Computed values

compound & symmetry & case & method & remark & theoretical energy band gap [eV] & measured \\
\hline
triclinic C$_{12}$H$_{14}$MnN$_{4}$O$_{14}$ & No. 2 & at 1 GPa & PBE0-1/3 & - & 2.01 & - \\
rhombohedral aluminum nickel oxide (AlNiO$_{3}$) & No. 161 & on the lattice of TiNiO3 & LDA & - & 0.00 & - \\
tetragonal Mg-Zr compound Mg$_{5}$Zr$_{4}$ & No. 139 & +1% biaxial strain in the (110) plane & HSE06 & - & 0.00 & - \\
Ga3AsTe3 & R3m & - & HSE06 & - & 0.00 & - \\
orthorhombic carbon ditelluride & No. 62 & - & DD-RSH-CAM & - & 1.99 & - \\
K2RbAsF6 & Fm-3m & - & LAK & - & 4.00 & - \\
monoclinic ordered In$_{0.6}$Al$_{0.4}$P & No. 12 & +2.4% biaxial strain in the (001) plane, other dimensions held & GAM & - & 0.00 & In0.6Al0.4P (alloy, P63mc): band gap = 2.23 eV (nanostructure, 300 K, photoluminescence) \\
AuI3 & P21/c & - & LDA & doubtful: the gap is so narrow that the bands may be crossed or inverted & 0.05 & - \\
pyrochlore Lu2Zr2O7 & Fd-3m & - & HSE06 & - & 3.89 & - \\
orthorhombic Au-Cu-In compound AuCu$_{4}$In & No. 65 & on the lattice of AuAg4In & AM05 & - & 0.00 & - \\
triclinic Al$_{5}$GaN$_{5}$As & No. 1 & - & OFR2 & - & 0.96 & - \\
rhombohedral Ge$_{2}$Si$_{3}$C$_{2}$ & No. 160 & at 1.5 GPa & GFN1-xTB (tight binding) & - & 0.00 & - \\
CsSrCaO6Cl & R3 & - & SCAN & - & 2.16 & - \\
tetragonal Sc-Pt-In compound Sc$_{5}$Pt$_{4}$In & No. 123 & - & HSE06 & - & 0.00 & - \\
Hf4VS8Te2 & P3m1 & - & HSE03 & - & 0.00 & - \\
trigonal strontium sodium sulfide (SrNa$_{2}$S$_{2}$) & No. 164 & - & r²SCAN50 & - & 6.45 & - \\
monoclinic Co-Ni-Sn compound Co$_{3}$Ni$_{3}$Sn$_{2}$ & No. 6 & - & HISS & - & 0.00 & - \\
monoclinic Mo-Pd-Au compound MoPd$_{6}$Au$_{2}$ & No. 12 & - & r2SCAN & - & 0.00 & - \\
monoclinic magnesium lead zinc telluride (Mg$_{2}$PbZnTe$_{4}$) & No. 6 & - & r2SCAN & - & 0.97 & - \\
monoclinic hafnium tin sulfide (HfSnS$_{4}$) & No. 12 & - & r²SCAN+D3(BJ)+SOC & - & 0.39 & - \\
Rb2SrCdAs2 & P-4m2 & - & HSEsol & - & 1.03 & - \\
PbPtN & P42/mmc & - & LAK & - & 0.00 & - \\
TiMoTaSe6 & P3m1 & - & HSE06 & - & 0.00 & - \\
rhombohedral TiSHCl & No. 160 & - & LDA (VWN) & - & 1.13 & - \\